{"compound": "indium iridium sulfide (In3Ir5S12)", "space_group": "C2/c, monoclinic", "system": "spin-restricted", "method": "r²SCAN+rVV10", "volume per atom [Å³ per atom]": 19.5}
{"compound": "CaCd(CN2)2", "space_group": "R-3m, rhombohedral", "method": "HSE06 hybrid DFT", "volume per atom [Å³ per atom]": 13.9}
{"compound": "Ti2NbFe2NiAs3", "space_group": "I-4m2, tetragonal", "method": "r2SCAN meta-GGA", "volume per atom [Å³ per atom]": 14.8}
{"compound": "PbSb2Te4", "space_group": "R-3m, rhombohedral", "method": "r²SCAN+rVV10", "volume per atom [Å³ per atom]": 33.2}
{"compound": "La-Ni-Ga compound LaNiGa2", "space_group": "Cmmm, orthorhombic", "method": "r2SCAN meta-GGA", "volume per atom [Å³ per atom]": 19.7}
{"compound": "Li2Mg2Zr2Ir2Sn3", "space_group": "P-3m1, trigonal", "method": "r²SCANh", "volume per atom [Å³ per atom]": 19.3}
{"compound": "nickel aluminum silicide (Ni2Al3Si)", "space_group": "P-4m2, tetragonal", "method": "r2SCAN meta-GGA", "volume per atom [Å³ per atom]": 14.3}
{"compound": "Sc-Mn-Pd compound ScMn2Pd9", "space_group": "P4/mmm, tetragonal", "method": "r2SCAN meta-GGA", "volume per atom [Å³ per atom]": 15.1}
{"compound": "lithium scandium iridium arsenide (LiScIrAs)", "space_group": "F-43m, cubic", "method": "r2SCAN meta-GGA", "volume per atom [Å³ per atom]": 14.9}
{"compound": "lead metatantalate (PbTa2O6)", "space_group": "Pm, monoclinic", "method": "r2SCAN meta-GGA", "volume per atom [Å³ per atom]": 14.0}
{"compound": "K2ZnSiS4", "space_group": "C2/c", "method": "HSE06 hybrid DFT", "volume per atom [Å³ per atom]": 26.9}
{"compound": "palladium copper hydride (Pd4CuH2)", "space_group": "I4/m, tetragonal", "method": "r2SCAN meta-GGA", "volume per atom [Å³ per atom]": 11.3}
{"compound": "coesite (SiO2)", "space_group": "C2/c", "method": "r2SCAN meta-GGA", "volume per atom [Å³ per atom]": 11.4, "experiment": "volume = 11.45 Å³/atom (diffraction)"}
{"compound": "Ti2VWC4", "space_group": "I-4m2", "method": "r2SCAN meta-GGA", "volume per atom [Å³ per atom]": 9.8}
{"compound": "barium copper oxide (Ba3Cu2O5)", "space_group": "Cmcm, orthorhombic", "method": "r²SCAN+U", "volume per atom [Å³ per atom]": 16.9}
{"compound": "potassium platinum telluride (K2PtTe)", "space_group": "P63/mmc, hexagonal", "method": "r²SCAN+rVV10", "volume per atom [Å³ per atom]": 28.2}
{"compound": "TlTa3O8F2", "space_group": "Cmmm, orthorhombic", "method": "HSE06 hybrid DFT", "volume per atom [Å³ per atom]": 13.8}
{"compound": "GeSe2", "space_group": "I41/a", "method": "r²SCAN+rVV10", "volume per atom [Å³ per atom]": 28.8}
{"compound": "BiMg35O36", "space_group": "I4/mmm", "method": "r2SCAN meta-GGA", "volume per atom [Å³ per atom]": 9.6}
{"compound": "titanium vanadium molybdenum silicide (TiV4MoSi2)", "space_group": "P-4m2, tetragonal", "method": "r2SCAN meta-GGA", "volume per atom [Å³ per atom]": 13.5}
{"compound": "Al16SiSb15", "space_group": "I-43m, cubic", "method": "r2SCAN meta-GGA", "volume per atom [Å³ per atom]": 29.0}
{"compound": "CsPrGaPS2", "space_group": "C2/m, monoclinic", "method": "r²SCAN+rVV10", "volume per atom [Å³ per atom]": 29.8}
{"compound": "NaAgZnSiS4", "space_group": "Pc, monoclinic", "method": "r²SCAN+rVV10", "volume per atom [Å³ per atom]": 21.3}
{"compound": "indium protactinium oxide (InPaO4)", "space_group": "P4/mmm, tetragonal", "method": "HSE06 hybrid DFT", "volume per atom [Å³ per atom]": 12.3}
{"compound": "KF", "space_group": "Fm-3m", "method": "r2SCAN meta-GGA", "volume per atom [Å³ per atom]": 18.8, "experiment": "volume = 19.11 Å³/atom (diffraction)"}
{"compound": "hafnium zirconium aluminum carbide (Hf4ZrAl3C7)", "space_group": "P63/mmc, hexagonal", "method": "r2SCAN meta-GGA", "volume per atom [Å³ per atom]": 12.1}
{"compound": "Mn2Ge", "space_group": "P-62m", "method": "r2SCAN meta-GGA", "volume per atom [Å³ per atom]": 14.1}
{"compound": "RbBaYWO6", "space_group": "P4/nmm, tetragonal", "method": "r2SCAN meta-GGA", "volume per atom [Å³ per atom]": 14.7}
{"compound": "YAgGeTe3", "space_group": "R3m, rhombohedral", "method": "r2SCAN meta-GGA", "volume per atom [Å³ per atom]": 30.9}
{"compound": "Cu-In-Sn compound Cu2In3Sn", "space_group": "Pn-3m, cubic", "method": "r2SCAN meta-GGA", "volume per atom [Å³ per atom]": 21.1}
{"compound": "W2As4Te3Se", "space_group": "Pm, monoclinic", "method": "r²SCAN+rVV10", "volume per atom [Å³ per atom]": 24.9}
{"compound": "Tl-Pb-Bi compound Tl4PbBi3", "space_group": "I4/mmm, tetragonal", "method": "r2SCAN meta-GGA", "volume per atom [Å³ per atom]": 31.6}